{"formula": "CsKH2S2", "sg": "Pm", "case": "-1% biaxial strain in the (100) plane", "xc": "DFT (PBEsol)", "remark": "without LO-TO splitting", "highest zone-center phonon frequency [cm-1]": 2566}
{"formula": "hexagonal CuLa", "sg": "P6_3/mmc", "xc": "r2SCAN meta-GGA", "volume [Å³/atom]": 25}
{"formula": "tetragonal Co8W", "sg": "I4/mmm", "xc": "r2SCAN meta-GGA", "remark": "doubtful", "lowest optical phonon at the zone centre (negative if imaginary) [cm⁻¹]": 133.1}
{"formula": "trigonal FeSc5Po6", "sg": "P-31m", "xc": "HSE06 hybrid DFT", "remark": "not the ground state; doubtful: the cells may be in different spin or electronic states, so their differences needn't come from the stated change", "density of states within about 0.4 eV of the Fermi level [states/eV per atom]": 0.360, "spin polarisation near the Fermi level [%]": -9.14}
{"formula": "monoclinic BiGaK2O4", "sg": "P2/m", "xc": "DFT (PBEsol)", "remark": "without LO-TO splitting", "highest zone-center phonon frequency [cm-1]": 486}
{"formula": "LaCuGa2Al4", "sg": "P4/mmm", "xc": "optB86b-vdW", "volume [Å³/atom]": 19}
{"formula": "orthorhombic RuB2", "case": "shear strain of +1.5% between the [001] and [100] directions", "xc": "mBEEF", "theoretical band gap [eV]": 0.0, "lab value": "unstrained RuB2 (Pmmn): band gap = 0 eV (a metal, no gap)"}
{"formula": "monoclinic SnSr2O2S2", "sg": "C2/m", "xc": "r2SCAN meta-GGA", "formation energy [eV/atom]": -2.2}
{"formula": "orthorhombic PbSr2O4", "sg": "Pbam", "xc": "DFT (PBEsol)", "lowest optical phonon at the zone centre (negative if imaginary) [cm⁻¹]": 68.20, "mean lattice thermal conductivity at 300 K [W/(m K)]": 6.416, "mean lattice thermal conductivity at 300 K with a single isotope of each element [W/(m K)]": 6.429}
{"formula": "tetragonal Cs2AsOF5", "sg": "I4mm", "xc": "r²SCAN+D3(BJ)-ATM", "volume [Å³/atom]": 20}
{"formula": "rhombohedral NiV3Hf2", "sg": "R-3m", "case": "using the Ta2V3Ni cell parameters", "xc": "r²SCAN+rVV10", "density of states within about 0.2 eV of the Fermi level [states/eV per atom]": 0.840}
{"formula": "Sb2SO6", "sg": "C2/c", "xc": "r²SCAN+D3(BJ)", "remark": "without LO-TO splitting", "highest zone-center phonon frequency [cm-1]": 1185}
{"formula": "tetragonal SnCsCl3", "sg": "I4/mcm", "xc": "r2SCAN meta-GGA", "theoretical band gap [eV]": 1.2, "lab value": "SnCsCl3 (phase not stated): optical gap = 2.88 eV (optical transmission)"}
{"formula": "rhombohedral Pb3ZnS3Se", "sg": "R3m", "xc": "r²SCAN+rVV10+SOC", "remark": "doubtful: the gap is so narrow that the bands may be inverted", "mean electron effective mass [m_e]": 0.32}
{"formula": "tetragonal CuAg2Mo2", "sg": "I4mm", "case": "at 4 GPa", "xc": "r²SCAN+SOC", "theoretical band gap [eV]": 0.0}
{"formula": "rhombohedral Cu3Te2", "sg": "R32", "xc": "PET-OMat-S (machine-learned potential)", "formation energy [eV/atom]": 0.0}
{"formula": "rhombohedral AuK2F", "sg": "R-3m", "xc": "r2SCAN meta-GGA", "theoretical band gap [eV]": 1.8}
{"formula": "monoclinic Sc2Na2SeTe3", "sg": "C2", "case": "using the Na2Ga2SeTe3 cell parameters", "xc": "r2SCAN meta-GGA", "lowest optical phonon at the zone centre (negative if imaginary) [cm⁻¹]": 34.82, "mean electronic relative permittivity": 5.348, "long-wavelength refractive index (mean over directions)": 2.312}
{"formula": "tetragonal Ga2InP3", "sg": "I-4m2", "case": "(001) plane strained biaxially by -1.5%", "xc": "GFN1-xTB (tight binding)", "volume [Å³/atom]": 23}
{"formula": "tetragonal ZnAg5Sr", "sg": "I-4m2", "xc": "DFT (PBEsol)", "bulk modulus [GPa]": 81}
{"formula": "beta-V2O5", "case": "-1.2% uniaxial strain parallel to [100]", "xc": "HSE06+D3(BJ)", "lowest optical phonon at the zone centre (negative if imaginary) [cm⁻¹]": 100.0}
{"formula": "orthorhombic ordered Sn0.25Si0.75", "sg": "Pmmn", "case": "(010) plane strained biaxially by -0.75%", "xc": "HSE06 hybrid DFT", "lattice constant a [Å]": 4.000, "lattice constant b [Å]": 8.108, "lattice constant c [Å]": 5.692, "density [g/cm³]": 3.651, "mean distance to the nearest neighbour [Å]": 2.395, "shortest distance from Sn to its first shell of neighbours [Å]": 2.547}
{"formula": "cubic WSe3", "sg": "Im-3", "case": "(001) plane strained biaxially by -2%", "xc": "DFT (PBEsol)", "volume [Å³/atom]": 21}
{"formula": "3R-MoSe2", "sg": "R3m", "case": "-0.8% uniaxial strain parallel to [0001]", "xc": "r²SCAN+D3(BJ)", "volume [Å³/atom]": 20}
{"formula": "tetragonal ordered InP0.4As0.6", "sg": "I-4m2", "xc": "r2SCAN meta-GGA", "remark": "without LO-TO splitting", "highest zone-center phonon frequency [cm-1]": 316}
{"formula": "rhombohedral AuAg3TeSe", "sg": "R3", "xc": "PET-MAD-S 1.6 (machine-learned potential)", "volume [Å³/atom]": 24}
{"formula": "rhombohedral VGa3InSb5", "sg": "R3m", "xc": "HSE06 hybrid DFT", "remark": "doubtful: the smearing may have much effect on the result", "theoretical band gap [eV]": 0.0}
{"formula": "Zr2InC", "sg": "R3m", "xc": "PET-OMAD-S (machine-learned potential)", "lowest optical phonon at the zone centre (negative if imaginary) [cm⁻¹]": 77.06}
{"formula": "monoclinic Ni2Co2Ru", "sg": "C2/m", "xc": "HSE06 hybrid DFT", "remark": "doubtful: the cell isn't fully relaxed", "volume [Å³/atom]": 12}
{"formula": "K2BaCd2O4", "sg": "C2/m", "xc": "HSE06 hybrid DFT", "theoretical band gap [eV]": 2.8}
{"formula": "BaCdO2", "sg": "P3121", "xc": "MACE-MPA-0+D3(BJ) (machine-learned potential)", "volume [Å³/atom]": 20, "lab value": "BaCdO2 (Pnma): volume = 16.86 Å³/atom (diffraction)"}
{"formula": "hexagonal CdRbCl3", "sg": "P6_3/mmc", "xc": "rev-vdW-DF2", "mean electron effective mass [m_e]": 0.40}